crystal & symmetry & system & experimental value & functional & remark & result \\
\hline
As2 Sb6 Sc3 Y5 & R$\bar{3}$m & - & - & PET-OMAD-S+D3(BJ) (machine-learned potential) & - & Hill shear modulus 41.29 GPa; E$_{VRH}$ 103.8 GPa; single-crystal elastic constant C11 123.8 GPa; single-crystal elastic constant C12 34.90 GPa; single-crystal elastic constant C13 55.22 GPa; single-crystal elastic constant C33 104.0 GPa \\
Hg8 Se1 Te7 & Pmm2 & - & - & HSE & - & formation energy per atom -0.3 eV per atom \\
Hf1 K1 Te2 & R3m & - & - & HSE & - & formation energy per atom -1.0 eV per atom \\
Pb1 Sr5 Te6 & P$\bar{3}$1m & - & - & PET-MAD-S 1.6 (machine-learned potential) & - & Hill shear modulus 21.06 GPa; E$_{VRH}$ 52.91 GPa; single-crystal elastic constant C11 57.44 GPa; single-crystal elastic constant C12 24.64 GPa; single-crystal elastic constant C13 23.12 GPa; single-crystal elastic constant C33 70.04 GPa \\
Ir2 Mn1 Zn1 & P4/mmm & - & - & PBEsol+DMFT & not the ground state & maximum dynamically screened moment of a d shell in the paramagnetic state 1.388 μ_B; largest instantaneous d-shell magnetic moment 2.399 μ_B; ratio of the quasiparticle effective mass to the band mass 2.393 \\
Cd2 Cl12 Ir2 K1 Rb1 & C2 & uniaxial strain ∥ [100]: +1% & - & r²SCAN & - & volume 29 A^3/atom \\
S5 Sn3 Te1 & P31m & - & - & rev-vdW-DF2 & - & lowest q = 0 optical phonon frequency ν$_{opt}$ (minus sign if imaginary) 57.48 cm⁻¹ \\
K2 O6 Ta1 Zr1 & Fm$\bar{3}$m & +0.75% equibiaxial strain in (001) & - & LDA & - & calculated VBM–CBM gap 0.0 eV \\
Ag1 Bi1 Zn1 & C2/m & -1.2% equibiaxial strain in (010) & - & HISS & - & N(E) within ~0.2 eV of E$_{F}$ 0.227 states/eV per atom; E$_{strain}$ 0.862 meV atom⁻¹; ⟨σ$_{∥}$⟩ (tension positive) -0.476 GPa \\
InBiSb2S3Te3 & Cm & Cm order with 67% unlike pairs & - & PBE0 & - & median optical excitation energy 3.279 eV \\
Ge1 O8 Si3 & Immm & - & - & r²SCAN & - & density 4.822 g/cm3; mean nearest-neighbour (NN) spacing 1.775 Å; a-axis lattice constant 5.452 Å; unit-cell edge length b 5.975 Å; c-axis lattice parameter 6.024 Å; mean Si-site bond distance (CN = 6) 1.789 Å \\
FePd6Sb & P4/mmm & - & - & LDA & - & net magnetic moment μ 0.6 μ_B/atom \\
B4 In1 N5 & I$\bar{4}$ & - & - & SevenNet-l3i5 (machine-learned potential) & - & Hill shear modulus 144.2 GPa; E$_{VRH}$ 364.1 GPa; single-crystal elastic constant C11 430.9 GPa; single-crystal elastic constant C12 125.3 GPa; single-crystal elastic constant C13 193.1 GPa; single-crystal elastic constant C33 423.5 GPa \\
I6 In1 Pb1 Sc1 & P312 & - & - & WC & - & formation energy per atom -1.2 eV per atom \\
Rh1 Zr2 & I4/mmm & - & - & optB86b-vdW & - & N(E) within ~0.2 eV of E$_{F}$ 0.804 states/eV per atom; ⟨v$_{F}$⟩ 3.414 10⁵ m/s \\
SiO2 & P21/c & -2.25% biaxial strain in the (100) plane & unstrained SiO2 (P42/mnm): optical gap = 8.75 eV (single crystal, 290 K, optical absorption threshold) & DD-RSH-CAM & - & calculated lowest direct bandgap 10.95 eV \\